Calculated properties

At the HSE06 level, MgHgZn8Se6Te4 (space group C2) shows a mean atomic volume of 26.3 Å^3/atom.

According to PBEsol, CaZn₂O₃ (space group Immm, #71) has a mean atomic volume of 11.4 Å^3/atom.

According to OFR2, Sc4O3 (space group I4/mmm) has a mean atomic volume of 12.6 Å^3/atom.

At the HSE06 level, copper(I) tetracyanoborate (space group P4̄3m, #215) (-1% biaxial strain parallel to (110)) shows a mean atomic volume of 16.0 Å^3/atom.

At the PBEsol level, Ta₂MnPd₉ (space group I4/mmm, #139) (-1.2% axial strain in the [100] direction) (remark: not the ground state) shows a mean atomic volume of 14.7 Å^3/atom.

According to PET-OMAD-S (machine-learned potential), Cs₂ZrBr₅Cl (space group I4mm, #107) has a mean atomic volume of 34.3 Å^3/atom.

At the vdW-DF2 level, In₂Al₄As₃Bi₃ (space group P3m1, #156) shows a mean atomic volume of 32.7 Å^3/atom.

According to r2SCAN, La₃Ru₂Ga₃ (space group C2/m, #12) has a mean atomic volume of 23.5 Å^3/atom.

According to MACE-MPA-0 (machine-learned potential), Pb₂SeTe (space group Imma, #74) has a mean atomic volume of 32.9 Å^3/atom.

According to mBEEF, iron monoboride (space group P6̄m2, #187) (-0.75% axial strain in the [11̄00] direction) has a mean atomic volume of 7.9 Å^3/atom. Experimentally, unstrained FeB (Pnma) has a volume of 8.23 Å³/atom (300 K, diffraction).

According to SCAN+rVV10, beta-As2Te3 (space group R-3m) (+0.8% uniaxial strain along [0001]) has a mean atomic volume of 27.8 Å^3/atom. In the lab, unstrained As2Te3 (C2/m) shows a volume of 28.25 Å³/atom (diffraction).

At the r2SCAN level, Ti₅Ni₂Si₂Ge₂ (space group P3m1, #156) shows a mean atomic volume of 15.2 Å^3/atom.

According to PBEsol, valentinite (diantimony trioxide) (-1.5% axial strain in the [001] direction) has a mean atomic volume of 16.0 Å^3/atom. When unstrained Sb2O3 (Pccn) is measured, the volume is 16.50 Å³/atom (diffraction).

According to r2SCAN, Nb₃Ga₄ (space group Immm, #71) has a mean atomic volume of 16.4 Å^3/atom.

At the PBEsol level, dreyerite (bismuth orthovanadate) (-1.6% biaxial strain parallel to (100)) shows a mean atomic volume of 13.9 Å^3/atom. Experiment gives unstrained BiVO4 (I41/amd) a volume of 14.63 Å³/atom (diffraction).

According to MACE-MPA-0+D3(BJ) (machine-learned potential), cadmium metavanadate (space group Amm2, #38) has a mean atomic volume of 17.6 Å^3/atom. When CdV2O6 (C2/m) is measured, the volume is 12.01 Å³/atom (diffraction).

According to r2SCAN, Ni5TlP (space group P4/mmm) has a mean atomic volume of 12.4 Å^3/atom.

At the SevenNet-0 (machine-learned potential) level, Nb₃GaC₂ (space group P6₃/mmc, #194) shows a mean atomic volume of 13.7 Å^3/atom.

According to PET-OMAD-S (machine-learned potential), BaZrN₂ (space group P4/nmm, #129) has a mean atomic volume of 17.9 Å^3/atom.

At the MACE-MPA-0 (machine-learned potential) level, Eu₃HgSTe₃ (space group R3m, #160) shows a mean atomic volume of 31.4 Å^3/atom.

At the TM level, Nb₂Pd (space group Fmmm, #69) shows a mean atomic volume of 16.6 Å^3/atom.

At the rVV10 level, C₁₄H₁₄N₄O₄ (space group P1̄, #2) (+3% biaxial strain parallel to (001)) shows a mean atomic volume of 9.4 Å^3/atom. Experimentally, unstrained C14H14N4O4 (P-1) has a volume of 9.93 Å³/atom (298 K, diffraction).

According to SevenNet-l3i5 (machine-learned potential), metacinnabar (mercuric sulfide) has a mean atomic volume of 27.1 Å^3/atom. Experimentally, HgS (F-43m) has a volume of 25.05 Å³/atom (diffraction).

According to PBEsol, Ir₈Li₃MgGe₄ (space group I4/mmm, #139) has a mean atomic volume of 13.2 Å^3/atom.

At the r2SCAN+D3(BJ) level, Si2CO6 (space group C2) (+1.5% biaxial strain in the (001) plane) shows a mean atomic volume of 10.4 Å^3/atom.

At the rVV10 level, C₂₀H₁₂F₂N₄O₄ (space group C2/c, #15) shows a mean atomic volume of 9.9 Å^3/atom.

According to rVV10, Ti₄Se₇Te (space group P3m1, #156) has a mean atomic volume of 23.2 Å^3/atom.

According to rVV10, C₆H₁₂AgN₂O₈ (space group P1̄, #2) (8 GPa) has a mean atomic volume of 7.5 Å^3/atom.

At the r2SCAN level, Pd₈Sn₃ (space group C2/m, #12) (+4.5% axial strain in the [100] direction) shows a mean atomic volume of 16.3 Å^3/atom.

At the PET-OMat-S (machine-learned potential) level, LaCoO3 (space group R-3c) shows a mean atomic volume of 11.5 Å^3/atom. As measured, LaCoO3 (Pm-3m) has a volume of 11.15 Å³/atom (diffraction).

According to HSE06, TaPt (space group Pm3̄m, #221) has a mean atomic volume of 16.7 Å^3/atom.

According to PBEsol, CaIr2In2 (space group I4/mmm) (+1% uniaxial strain along [001]) has a mean atomic volume of 21.2 Å^3/atom.